Computed values

InAu2Bi (space group Pm, no. 6), neutral In-site vacancy (V_In), 24 atoms per supercell, pure elements as reference
functional: r2SCAN meta-GGA
formation energy E_f: 1.00 eV

TlSbO4 (space group Cmmm, no. 65)
functional: GW (G0W0 from r²SCAN)
calculated energy gap: 1.03 eV

LiHg2GaTe4 (space group I-42m, no. 121)
functional: DFT (PBEsol)
formation energy: -0.37 eV per atom

YGaI4 (space group C2/m)
functional: BEEF-vdW
calculated energy gap: 1.75 eV

ZrTeS4 (space group P2/m, no. 10)
functional: HISS+SOC
calculated energy gap: 1.59 eV

TiNiGe (space group Pnma, no. 62)
functional: r2SCAN meta-GGA
unit cell dimension a: 6.232 angstrom
unit cell dimension b: 3.725 angstrom
length of lattice vector c: 7.097 angstrom
crystallographic density D_x: 7.225 g/cc
mean nearest-neighbor separation: 2.437 angstrom
minimum interatomic distance: 2.353 angstrom
observed: a = 6.244, b = 3.747, c = 7.147 Å (powder, experimental cell quoted from ICSD 53862, on the paper's own axes), density = 7.11 g/cm³ (NiTiSi type, 293 K, X-ray density, X-ray diffraction)

1T-VSe2 (space group P-3m1), Ta substituting for V, 1 in 9
functional: PBEsol+DMFT
largest persistent d-electron local moment in the paramagnet: 0.820 μ_B
largest unscreened (instantaneous) d-shell local moment: 1.993 μ_B

MgHg2Te3 (space group Cmc2_1, no. 36), (100) surface plane, 13.7-Å-thick slab
functional: TM
remark: doubtful: it includes the strain energy of another functional's geometry
surface formation energy: 0.14 J m-2

CaIrGaAl (space group R3m, no. 160), (11-20) surface plane, 4.3-Å-thick slab
functional: DFT (PBEsol)
DOS within ~0.2 eV of E_F: 0.532 states/eV per atom

TiNb, (110)-oriented slab, around 10 angstroms thick, outermost niobium swapped out for gallium
functional: DFT (PBEsol)
DOS within ~0.2 eV of E_F: 1.200 states/eV per atom

NbNi2Al (space group P4/mmm, no. 123), (110) surface plane, 17.6-Å-thick slab
functional: r2SCAN meta-GGA
surface formation energy: 2.12 J m-2

Sr2Pd2In3 (space group C2/m, no. 12), Sn replacing In (Sn_In) (4-fold site), 1 out of 12
functional: r2SCAN meta-GGA
DOS within ~0.4 eV of E_F: 0.469 states/eV per atom

hcp Au (space group P63/mmc), (11-20) surface, 7.1 Å film
functional: DFT (PBEsol)
surface formation energy: 1.16 J m-2
observed: Au (Fm-3m): mean surface energy = 1.4 J/m² (solid-vapor)

ordered In0.2Ga0.4Al0.4N (space group I4mm, no. 107)
functional: DFT-LDA
remark: doubtful: it includes the strain energy of another functional's geometry
formation energy: -0.68 eV per atom

TaVN (space group P3m1, no. 156), neutral N-site vacancy (v_N), 27-atom supercell
functional: HSEsol
DOS within ~0.4 eV of E_F: 0.438 states/eV per atom

Cs2MoOF5, (100)-oriented slab, film thickness ~10 Å, {110}-oriented with respect to the parent cubic axes, Br in place of the outermost F
functional: HSE12
total magnetic moment per atom: 0.11 Bohr magnetons per atom

Hf2N2Se (space group Immm, no. 71), P replacing Se (P_Se), 1 out of 5
functional: r2SCAN meta-GGA
net spin magnetization integrated over the cell: 1 μ_B
maximum site-projected spin moment: 0.545 μ_B

Ca5As4P4 (space group C2/m, no. 12), (010) surface plane, 18.1-Å-thick slab
functional: HSE06 hybrid DFT
surface formation energy: 0.58 J m-2

Ca3InO (space group Pm-3m, no. 221), Hf replacing Ca (Hf_Ca), 1 out of 21
functional: HSE06 hybrid DFT
DOS within ~0.4 eV of E_F: 0.359 states/eV per atom

NiPt, (001)-oriented slab, around 8 angstroms thick, outermost nickel swapped out for iron
functional: PBEsol+DMFT
largest persistent d-electron local moment in the paramagnet: 2.900 μ_B
largest unscreened (instantaneous) d-shell local moment: 3.030 μ_B

Sc3P (space group Pnma, no. 62), (010) surface plane, 12.4-Å-thick slab
functional: HSE06 hybrid DFT
calculated energy gap: 0.00 eV

Hf2ZrTaS8 (space group Cm, no. 8), N replacing S (N_S) (site 6 of 8), 1 out of 16
functional: r²SCAN+D3(BJ)
unit cell dimension a: 24.20 angstrom
unit cell dimension b: 3.551 angstrom
length of lattice vector c: 6.189 angstrom
average of the 3 shortest interatomic distances from the doping site: 2.060 angstrom
per-atom volume change ΔV/V_0: -0.745 %

NbSe2IBr (space group P-1), Cl substituting for I, 1 in 6
functional: r²SCAN+D3(BJ)-ATM
calculated max. energy gap near E_F: 1.200 eV
calculated electronic gap between occupied and empty levels: 1.200 eV

GeAsSe (space group C2/m, no. 12), 2D sheet, layer count 2
functional: HISS
ionisation energy: 5.45 eV